Calculated properties

According to PBE, InAlO3 (Pm-3m) (on the lattice of YAlO3) has an average DOS within approximately ±0.2 eV of the Fermi level of 0.266 states/eV per atom, a GH of 81.67 GPa, an E_Hill of 212.8 GPa, an elastic tensor component C11 of 265.8 GPa, an elastic tensor component C12 of 136.4 GPa and an elastic tensor component C44 of 95.42 GPa. According to r2SCAN, Na4Ti3Cr2O12 (P1) has a maximum spin magnetic moment on a single atom of 2.160 Bohr magnetons. At the MACE-MPA-0 (machine-learned potential) level, MnCo2NiB4 (Pm) shows a formation energy per atom of -0.34 eV per atom. At the PBEsol level, In5YN6 (P31m) shows an atomic volume of 15.9 Å³ per atom. At the HSE06 level, Ba2LaTaO6 (R-3) shows a computed band gap Eg of 5.18 eV. At the HSE06@PBE level, a two-dimensional structure of Sb4Se3Te3 (-3% biaxial strain in its plane) shows a computed band gap Eg of 0.55 eV. At the GFN1-xTB (tight binding) level, boron nitride (BN) (P6_3/mmc) shows an atomic volume of 9.2 Å³ per atom. In the lab, BN (P63/mmc) shows a volume of 9.04 Å³/atom (diffraction). At the LDA level, ZrTiSi4 (F222) shows an average DOS within approximately ±0.2 eV of the Fermi level of 0.362 states/eV per atom.